DFT results

- LaMnPS in P4/nmm, pressurized to 4 GPa: PW91 DOS near E_F (about ±0.2 eV) 0.451 states/eV per atom, spin polarization ratio near the Fermi energy -2.04 %, maximum site-projected spin moment 1.712 μ_B
- InGaPAs in Pmm2, +0.5% biaxial strain in the (100) plane: DFT-PBE lattice parameter a 4.100 angstrom, b-axis lattice constant 4.159 angstrom, lattice parameter c 5.910 angstrom, density 4.787 g cm⁻³, mean nearest-neighbour (NN) spacing 2.491 angstrom, shortest P–neighbor distance in the first coordination shell 2.439 angstrom
- Sb2Se3 in Pnma, +1.5% biaxial strain in the (100) plane, other dimensions held: PBE+D3(BJ) mean nearest-neighbour (NN) spacing 2.687 angstrom, shortest Se–neighbor distance in the first coordination shell 2.633 angstrom, largest Se–ligand distance in the first coordination shell 2.811 angstrom
- Janus SnSSe in P3m1, pressurized to 1 GPa: RPBE calculated energy gap 0.7 eV [measured: SnSSe (alloy, P-3m1): band gap = 1.59 eV (nanostructure, diffuse reflectance)]
- CoCuC2 in Amm2, pressurized to 3 GPa: DFT-PBE (remark: doubtful: the run may have ended in a false, metastable or unconverged electronic or spin state) lattice parameter a 2.514 angstrom, b-axis lattice constant 3.765 angstrom, lattice parameter c 7.070 angstrom, density 7.270 g cm⁻³, mean nearest-neighbour (NN) spacing 1.719 angstrom, shortest C–neighbor distance in the first coordination shell 1.468 angstrom
- Al4PAs2Sb in Pm: DFT-PBE (remark: without LO-TO splitting) highest optical phonon frequency at Γ 389 cm⁻¹
- PdCo3Si4 in Pm: GFN1-xTB (tight binding) mean atomic volume 13 Å³/atom
- Ti3Al in P63/mmc, +1.2% shear strain between [0001] and [1-100]: DFT-r2SCAN mean nearest-neighbour (NN) spacing 2.807 angstrom, shortest Ti–neighbor distance in the first coordination shell 2.804 angstrom, largest Ti–ligand distance in the first coordination shell 2.943 angstrom
- ScAlO3 in R3c, +1.6% biaxial strain parallel to (0001), zero out-of-plane strain: DFT-PBEsol ΔE vs. the undeformed cell 8.153 meV/atom, average in-plane normal stress (+ tensile, − compressive) 8.341 GPa
- LaTaO4 in P-4m2, on the lattice of LuTaO4: DFT-r2SCAN CBM effective mass 0.76 m_0
- GeSb2STe3, sheet, -0.8% uniaxial strain along a shortest lattice vector: DFT-HSE06 calculated lowest direct band-gap energy E_dir 0.746 eV
- NbW3Se8 in P-6m2: r²SCAN+rVV10 mean atomic volume 21 Å³/atom
- InGa3As2Sb2 in Cmm2, +2% (001) biaxial strain: SevenNet-0 (machine-learned potential) mean atomic volume 29 Å³/atom
- TaNb3As2P2 in Cm, +0.5% (001) biaxial strain: DFT-PBEsol mean atomic volume 16 Å³/atom
- Ta in Pm-3n: optB88-vdW DOS near E_F (about ±0.2 eV) 1.072 states/eV per atom, structural energy difference ΔE relative to the bcc phase 51.45 meV/atom
- Sc2InGaN4 in Cmmm: WC formation energy -1.0 eV/atom
- Pb4SnSe5 in I4/mmm, +2% (001) biaxial strain: DFT-PBE ΔE vs. the undeformed cell 8.528 meV/atom, average in-plane normal stress (+ tensile, − compressive) 2.205 GPa
- Li2TaVO6 in R-3: DFT-PBE calculated lowest direct band-gap energy E_dir 1.537 eV
- AgLi2CuS2 in P-6m2, at 4 GPa: DFT-PBEsol lattice parameter a 4.033 angstrom, lattice parameter c 6.149 angstrom, density 4.781 g cm⁻³, mean nearest-neighbour (NN) spacing 2.478 angstrom, shortest Ag–neighbor distance in the first coordination shell 2.329 angstrom, largest Ag–ligand distance in the first coordination shell 2.329 angstrom
- GeInSbSe4 in I-4m2: PET-OMAD-S (machine-learned potential) (remark: without LO-TO splitting) highest optical phonon frequency at Γ 186 cm⁻¹
- WC-type NbN in P-6m2, pressurized to 4 GPa: DFT-PBEsol frequency of the lowest Γ-point optical mode (negative values denote imaginary frequencies) 536.6 cm⁻¹
- defect chalcopyrite HgAl2Se4: WC calculated lowest direct band-gap energy E_dir 1.407 eV
- In4P2AsSb in R3m: DFT-PBEsol frequency of the lowest Γ-point optical mode (negative values denote imaginary frequencies) 28.44 cm⁻¹
- Ca3FeN3 in P63/m: DFT-PBEsol maximum site-projected spin moment 1.701 μ_B